First-principles data

With DFT-PBE, we obtain for AgSn3 (#187) a min. optical phonon freq. at Γ (imag. as negative) of 24.51 1/cm.

Calculations on Cu2InAlO4 (#164) (biaxially strained by +2% in the (10-10) plane, cell otherwise fixed) with PET-OMAD-S+D3(BJ) (machine-learned potential) yield a min. optical phonon freq. at Γ (imag. as negative) of 52.26 1/cm.

Calculations on Sc5InN6 (P2/m) (+1.6% biaxial strain in the (001) plane) with MACE-MPA-0 (machine-learned potential) yield a strain-induced change in total energy of 8.201 meV per atom and an average in-plane stress (tensile positive) of 6.829 GPa.

Calculations on a sheet of GaTe (on the lattice of GaSe) with MS2 yield an ionization potential of 4.5 eV.

With DFT-r2SCAN, we obtain for Sn2Si5Ge7 (#44) (Imm2 chemical order, 48% hetero-pairs) a mean atomic volume of 23 Å³ per atom.

Calculations on Ag2CuIn (P3m1) (at 5 GPa) with PET-MAD-S 1.6 (machine-learned potential) yield a mean atomic volume of 16 Å³ per atom.

With PET-OMat-S (machine-learned potential), we obtain for Si2GeN4 (#11) a mean atomic volume of 11 Å³ per atom.

With DFT-r2SCAN, we obtain for Al2PAs (#160) (uniaxial strain ∥ [0001]: +3%) a mean atomic volume of 22 Å³ per atom.

Calculations on CsCl-type PtAl with WC yield a DOS near EF (about ±0.2 eV) of 0.332 states/eV per atom and an average vF of 10.10 10⁵ m/s.

Calculations on Ru3Nb3CN5 (#99) with DFT-PBEsol yield a magnetic moment of 0.0 μ_B/atom.

With DFT-PBE, we obtain for tetragonal perovskite barium titanate (biaxial ε∥ = -1.2%, (110) plane) a mean atomic volume of 13 Å³ per atom. Measurements on unstrained BaTiO3 (P4mm) find a volume of 12.81 Å³/atom (298 K, diffraction).

Calculations on TaMo3As4 (#187) (uniaxial strain ∥ [0001]: -1%) with PET-MAD-S 1.6 (machine-learned potential) yield a strain-induced change in total energy of 1.788 meV per atom and a uniaxial normal stress (compression negative) of -3.413 GPa.

With PET-OMat-S (machine-learned potential), we obtain for CaCoF4 (#65) a G_Hill of 28.79 GPa and a VRH Young's modulus of 77.03 GPa.

Calculations on FeAgSi2 (Pmn21) (at 6 GPa) with PET-OMat-S (machine-learned potential) yield a mean atomic volume of 14 Å³ per atom.

With MACE-MPA-0 (machine-learned potential), we obtain for Fe2Co4PbSi (#166) a formation energy from the elements of 0.0 eV/atom.

Calculations on PtMoSe2Te2 (#156) with PBE+D3(BJ) yield a mean atomic volume of 22 Å³ per atom.

With GW (G₀W₀@PBE), we obtain for rock-salt NaBr (Fm-3m) (at 1.5 GPa) a theoretical band gap Eg of 6.8 eV. In the lab, NaBr (NaCl structure, Fm-3m) at ambient pressure shows a band gap of 7.5 eV.

With DFT-PBE, we obtain for ScZr3Si4 (#44) (biaxial ε∥ = +2%, (001) plane) a theoretical band gap Eg of 0.0 eV.

With PET-MAD-S 1.6 (machine-learned potential), we obtain for fluorite-type Al2Cu (Fm-3m) (+1% biaxial strain in the (111) plane, other dimensions held) a strain-induced change in total energy of 2.489 meV per atom and an average in-plane stress (tensile positive) of 2.446 GPa.

With PBE+U, we obtain for CaHgFe4O8 (#160) a maximum atom-resolved spin moment of 4.088 μB.

With DFT-PBEsol, we obtain for KLaHfTiO6 (#216) (at p = 9 GPa) a mean atomic volume of 12 Å³ per atom.

Calculations on Mn2Cu2GeSb (#25) (biaxial ε∥ = -1%, (100) plane) with DFT-PBEsol yield a longest Cu bond length in the first coordination shell of 2.720 Å and a strain perpendicular to the (100) plane of 0.969 %.

Calculations on R8 Ge (R-3) (-1.5% biaxial strain in the (11-20) plane) with PET-OMat-S (machine-learned potential) yield a strain-induced change in total energy of 3.360 meV per atom and an average in-plane stress (tensile positive) of -1.687 GPa.

Calculations on GeTiO4 (P-6m2) with DFT-PBEsol yield a lattice parameter a of 5.780 Å, a cell parameter along the c axis of 9.374 Å, a mass per unit volume of 2.259 g/cm³ and an average distance from each atom to its closest neighbor of 1.749 Å.

Calculations on Na2CoMnO4 (#119) with PW91 (remark: doubtful) yield a mean atomic volume of 10 Å³ per atom.

With DFT-PBE, we obtain for Al3P2As (#156) a theoretical band gap Eg of 1.6 eV.

With DFT-PBE, we obtain for Zr2Mo3C3Sn2 (#156) (at p = 6 GPa) a DOS near EF (about ±0.2 eV) of 0.649 states/eV per atom.

With DFT-r2SCAN, we obtain for Sc6MgCdC2 (#225) (biaxial ε∥ = +1.5%, (001) plane) a theoretical band gap Eg of 0.0 eV.

With GLLB-SC, we obtain for Cs2AgYCl6 (#225) a CBM effective mass of 0.50 m0.

Calculations on W3MoO12 (#75) (uniaxial strain ∥ [001]: -2%) with PBE0@PBE yield a theoretical band gap Eg of 2.9 eV.

Calculations on niobium phosphide (#109) (at p = 2 GPa) with DFT-PBEsol yield a lattice parameter a of 3.310 Å, a cell parameter along the c axis of 11.24 Å, a mass per unit volume of 6.682 g/cm³, an average distance from each atom to its closest neighbor of 2.510 Å, a shortest P–neighbor distance in the first coordination shell of 2.510 Å and a longest P bond length in the first coordination shell of 2.516 Å. In experiments on NbP (I41md) at ambient pressure, a = 3.331, c = 11.365 Å. In experiments on NbP (tetragonal, I41md) at ambient pressure, the density is 6.5 g/cm³ (298 K).

Calculations on ZrCo3B2 (#191) with DFT-PBE yield a lattice parameter a of 4.845 Å, a cell parameter along the c axis of 3.046 Å, a mass per unit volume of 7.770 g/cm³ and an average distance from each atom to its closest neighbor of 2.189 Å. Experiment gives it a = 4.863, c = 3.043 Å (diffraction).